Task: estimate the DFT (PBE) result for R-niobium pentoxide (uniaxial strain ε = +1.5% along [010]).
Answer: strain energy Es 2.046 meV per atom and uniaxial stress σ (positive in tension) 3.034 GPa

Q: What does DFT (PBEsol) give for tetragonal SnHfSr2O6 (P4/m) (pressurized to 12 GPa)?
A: The volumetric change is -6.369 %.

Q: What does HSE06@PBE give for orthorhombic ordered Sn0.5Si0.25Ge0.25O2 (Pmmm)?
A: The computed min. direct gap is 2.892 eV.

Q: What does DFT (PBE) give for tetragonal SnCoBaSe4 (I-4)?
A: The length of lattice vector a is 8.274 Å, the unit-cell parameter c is 6.319 Å, the ρ_calc is 4.843 g/cc and the mean NN distance is 2.592 Å.

Task: estimate the DFT (PBE) result for tetragonal LiInO (P4222) (pressurized to 2 GPa).
Answer: DOS near EF (about ±0.4 eV) 0.306 states/eV per atom

Task: estimate the SevenNet-0 (machine-learned potential) result for CoPdGeSi (Pmn21) (remark: doubtful: it relaxed to a cell whose proportions differ from the given one's by over 8%).
Answer: atomic volume 14 Å3/atom

Q: What does HSE06@PBE give for tetragonal ordered CsBr0.5I0.5 (P4/mmm)?
A: The computed min. direct gap is 4.637 eV.

Task: estimate the DFT (PBE) result for monoclinic BiCs2AsO4 (C2) (lattice fixed to that of Cs2BiSbO4).
Answer: computed min. direct gap 2.339 eV

Task: estimate the r2SCAN meta-GGA result for trigonal Ta2Mg4S9 (P-3c1).
Answer: computed energy gap 1.4 eV

Task: estimate the HSE06@PBE result for BiSbTe3 (Cc) (at 0.5 GPa).
Answer: computed min. direct gap 0.871 eV

Task: estimate the mBJ result for SbGaS2Te (Imm2).
Answer: computed min. direct gap 0.316 eV

Task: estimate the DFT-LDA result for monoclinic ordered MoSe0.75Te1.25 (Pm) (uniaxial strain ε = +3% along [010]) (remark: doubtful: the average over energy may be far from the value at the Fermi level itself, and can even change the other way).
Answer: DOS near EF (about ±0.4 eV) 0.386 states/eV per atom

Q: What does DFT-LDA give for PbTiO3 (P4mm) (remark: without LO-TO splitting)?
A: The ω_max(Γ) is 614 cm⁻¹.
Experiment gives it a highest zone-centre phonon of 794 cm⁻¹ (tetragonal, single crystal, A1(LO3) mode, Raman).

Q: What does vdW-DF2 give for hexagonal close-packed lutetium (pressurized to 4 GPa)?
A: The computed energy gap is 0.0 eV.
In experiments on Lu (P63/mmc) at ambient pressure, the band gap is 0 eV (a metal, no gap).

Task: estimate the MACE-MPA-0 (machine-learned potential) result for orthorhombic NbFeS4 (Cmmm).
Answer: formation energy per atom -0.5 eV per atom

Task: estimate the PBEsol0 result for cubic C (carbon) (Fd-3m) (biaxial ε∥ = +2.4%, (001) plane).
Answer: computed min. direct gap 7.048 eV
Experiment gives unstrained C (diamond, Fd-3m) a smallest direct gap of 7.12 eV (natural diamond, onset of direct absorption, optical absorption).

Q: What does SCAN give for La2FeAlO6 (P4/mmm) (at 8 GPa)?
A: The DOS near EF (about ±0.2 eV) is 0.211 states/eV per atom and the spin polarization P close to the Fermi level is -40.20 %.

Task: estimate the DFT (PBE) result for trigonal CuAu2Pd (P3m1) (pressurized to 8 GPa) (remark: doubtful).
Answer: Fermi velocity averaged over the Fermi surface 7.710 10⁵ m/s

Task: estimate the PBE+U result for hexagonal Cd4CuEu (P-62m).
Answer: largest single-site spin moment (m_max) 6.760 Bohr magnetons

Q: What does SevenNet-0 (machine-learned potential) give for R8 silicon (biaxial ε∥ = +0.5%, (0001) plane)?
A: The atomic volume is 19 Å3/atom.
In experiments on unstrained Si (Fd-3m), the volume is 20.02 Å³/atom (diffraction).

Task: estimate the PBE+D3(BJ) result for monoclinic ordered W0.75Mo0.25SeTe (Cm) (biaxial ε∥ = +1.6%, (100) plane).
Answer: computed min. direct gap 0.768 eV

Task: estimate the SevenNet-0 (machine-learned potential) result for monoclinic BiMnS2Cl (C2/m).
Answer: formation energy per atom -0.7 eV per atom

Q: What does DFT (PBEsol) give for Hg4Se3S (P-43m) (+2.4% biaxial strain in the (001) plane, other dimensions held)?
A: The mean NN distance is 2.643 Å, the shortest S–neighbor distance in the first coordination shell is 2.611 Å and the longest center-to-vertex distance in the S coordination polyhedron is 2.611 Å.

Q: What does HSE06 hybrid DFT give for orthorhombic ordered ZnS0.6Se0.2Te0.2 (Imm2) (biaxial ε∥ = -1.5%, (001) plane)?
A: The computed energy gap is 2.0 eV.

Task: estimate the PBE+D3(BJ) result for hexagonal ordered AlSe0.5S0.5 (P-6m2).
Answer: B0 34 GPa

Q: What does PET-MAD-S 1.6 (machine-learned potential) give for rhombohedral Mg2BVO6 (R3) (uniaxial strain ε = -4.5% along [11-20])?
A: The atomic volume is 9 Å3/atom.

Task: estimate the DFT-LDA result for rhombohedral ordered Sc0.8Ga0.2N (R-3m) (remark: doubtful: the gap is so narrow that the bands may be inverted).
Answer: reciprocal of the direction-averaged inverse hole effective mass 0.682 m₀

Task: estimate the DFT (PBEsol) result for Co4HfZrSi4 (P4/mmm) (+1.2% uniaxial strain along [110]).
Answer: atomic volume 13 Å3/atom

Q: What does DFT (PBEsol) give for MgCd2HgTe4 (Cm) (+2.4% uniaxial strain along [001], other dimensions held)?
A: The mean NN distance is 2.815 Å, the shortest Te–neighbor distance in the first coordination shell is 2.804 Å and the longest center-to-vertex distance in the Te coordination polyhedron is 2.849 Å.

Q: What does PBEsol+U give for cubic ordered W0.5Mo0.5O3 (Fm-3m)?
A: The minimum optical phonon frequency ω_min at the Γ point (imaginary modes negative) is -328.7 cm⁻¹.

Task: estimate the DFT (PBEsol) result for trigonal ZrCe2O6 (P-3m1).
Answer: length of lattice vector a 3.758 Å, unit-cell parameter c 9.085 Å, ρ_calc 6.984 g/cc and mean NN distance 2.241 Å

Task: estimate the SevenNet-l3i5 (machine-learned potential) result for cubic IrPd3 (Pm-3m).
Answer: B0 213 GPa